Calculated properties

Task: estimate the PW91 result for LuCo3B2 in P6/mmm (in the LuOs3B2 lattice).
Answer: net spin moment 0.09 Bohr magnetons per atom

Q: What does DFT-PBE give for Pb2TiRuO6 in P4/mmm?
A: The net spin moment is 0.08 Bohr magnetons per atom.

Task: estimate the DFT-PBEsol result for an isolated sheet of VSnSe4 (uniaxial strain of -0.5% in the sheet plane, transverse to the shortest primitive vector) (remark: doubtful).
Answer: net spin moment 0.14 Bohr magnetons per atom

Q: What does optB88-vdW give for Fe5Pd4Pt in P4/mmm (in the Fe5Co4Pt lattice)?
A: The net spin moment is 1.60 Bohr magnetons per atom.

Task: estimate the HSEsol result for SRO (SrRuO3) in Imma.
Answer: net spin moment 0.40 Bohr magnetons per atom
When SrRuO3 (orthorhombic perovskite, Pnma) is measured, the saturation moment per atom is 0.32 μB (single crystal, magnetization).

Task: estimate the DFT-HSE06 result for Li2MnN2 in P-3m1 (-0.75% uniaxial strain along [1-100]).
Answer: net spin moment 0.60 Bohr magnetons per atom

Q: What does DFT (LDA) give for Ge2VSbTe5 in P3m1?
A: The net spin moment is 0.23 Bohr magnetons per atom.

Task: estimate the RPBE result for NiAg in P4/mmm (in the NiCu lattice).
Answer: net spin moment 0.07 Bohr magnetons per atom

Q: What does DFT-PBEsol give for RuV2NbO8 in Cm (+1.5% uniaxial strain along [001])?
A: The net spin moment is 0.08 Bohr magnetons per atom.

Task: estimate the DFT-r2SCAN result for Ba2CdOsO6 in Fm-3m (at 3 GPa).
Answer: net spin moment 0.20 Bohr magnetons per atom

Q: What does DFT-r2SCAN give for Zn3Mn in Pm-3m (in the Ni3Mn lattice)?
A: The net spin moment is 0.62 Bohr magnetons per atom.

Q: What does DFT-PBEsol give for BiCo6InN2 in P4/mmm?
A: The net spin moment is 0.56 Bohr magnetons per atom.

Q: What does vdW-DF-C09 give for MoReS3Se in P3m1?
A: The net spin moment is 0.05 Bohr magnetons per atom.

Task: estimate the DFT-PBE result for VNbO4 in Cmmm (external pressure of 4 GPa).
Answer: net spin moment 0.30 Bohr magnetons per atom

Task: estimate the vdW-DF-cx result for NiFe in P2/m.
Answer: net spin moment 1.62 Bohr magnetons per atom
In the lab, Fe0.5Ni0.5 (alloy, Fm-3m) shows a saturation moment per atom of 1.69 μB (experimental value quoted from Swartzendruber et al.).

Q: What does rev-vdW-DF2 give for VSi2C2Sn in P3m1?
A: The net spin moment is 0.23 Bohr magnetons per atom.